formula, symmetry, case, theory, remark, bulk modulus [GPa], experiment
cubic MoTi, "Pm-3m, cubic", -, PET-OMAD-S (machine-learned potential), -, 161, -
L21 AlRu2Nb, -, at a pressure of 6 GPa, DFT (PBEsol), -, 277, -
orthorhombic NaNO2, "Imm2, orthorhombic", shear strain of +1.5% between the [010] and [100] directions, DFT (PBEsol), -, 27, "unstrained NaNO2 (Imm2): bulk modulus = 21.9 GPa (single crystal, diamond-anvil single-crystal XRD)"
orthorhombic PbSn3O8, "Immm, orthorhombic", -, DFT (PBEsol), -, 175, -
Li4BrCl3, Pm-3m, -, PET-OMAD-S (machine-learned potential), -, 34, -
monoclinic ordered Ta0.25Nb0.75P, "C2, monoclinic", -, DFT (PBE), -, 194, -
KI, Fm-3m, -, DFT-LDA, -, 16, bulk modulus = 12.2 GPa
tetragonal HfZr2CN2, "I4/mmm, tetragonal", -, DFT (PBEsol), -, 263, -
NbRh3, Pm-3m, -, DFT (PBE), -, 254, -
YAlN2, P3m1, +3% biaxial strain in the (0001) plane, DFT (PBEsol), -, 126, -
HfTaC2, P4/mmm, -, DFT (PBEsol), -, 297, -
tetragonal AlNiCuTa, "P4mm, tetragonal", -, SevenNet-0 (machine-learned potential), doubtful: it relaxed to a cell whose proportions differ from the given one's by over 8%, 138, -
trigonal ordered In0.5Al0.5P, "P3m1, trigonal", -, DFT (PBEsol), -, 76, -
tetragonal Al2CaS4, "I-4, tetragonal", -, DFT (PBEsol), -, 33, -
hexagonal La2O2S, -, -, PET-OMAD-S (machine-learned potential), -, 94, -
BePd2, I4/mmm, -, PET-OMAD-S (machine-learned potential), -, 184, -
wurtzite GaN, -, (0001)-plane biaxial strain: -0.75%, DFT (PBEsol), -, 200, "unstrained GaN (wurtzite, P63mc): bulk modulus = 207 GPa (single crystal, X-ray diffraction)"
cubic CdBa3O4, "Pm-3m, cubic", -, DFT (PBEsol), -, 83, -
B2 YMg, Pm-3m, -, r2SCAN meta-GGA, -, 44, bulk modulus = 42 GPa (Voigt average from measured stiffnesses)
ZnO, F-43m, -2% biaxial strain in the (111) plane, DFT (PBEsol), -, 160, unstrained ZnO (P63mc): bulk modulus = 143 GPa
B1 RbCl, -, -, DFT (PBE), -, 14, bulk modulus = 18.7 GPa (4.2 K)
rock-salt CaTe, Fm-3m, -, DFT (PBE), -, 37, "bulk modulus = 42 GPa (NaCl type, mean cation polyhedral modulus, equals crystal's by symmetry)"
PtPb, P63/mmc, -, PET-OMAD-S (machine-learned potential), -, 98, -
fluorite-type In2Au, -, -, DFT (PBEsol), -, 68, -
CaAlSiH, P3m1, -1% biaxial strain in the (0001) plane, DFT (PBEsol), -, 60, -
trigonal GaCaGeH, "P3m1, trigonal", -, DFT (PBEsol), -, 56, -
hexagonal Be, "P6_3/mmc, hexagonal", -, DFT (PBEsol), -, 124, bulk modulus = 115.1 GPa
RhAl3, Pm-3m, -, DFT (PBE), -, 137, -
rock-salt NbC, -, -, DFT-LDA, -, 334, bulk modulus = 296 GPa
tetragonal AlBN2, "P-4m2, tetragonal", (001)-plane biaxial strain: +4.5%, DFT (PBEsol), -, 216, -
trigonal Cs3Br2Cl, "P-3m1, trigonal", -, PET-OMAD-S (machine-learned potential), -, 16, -
trigonal Mg2BaSb2, "P-3m1, trigonal", -, AM05, -, 40, -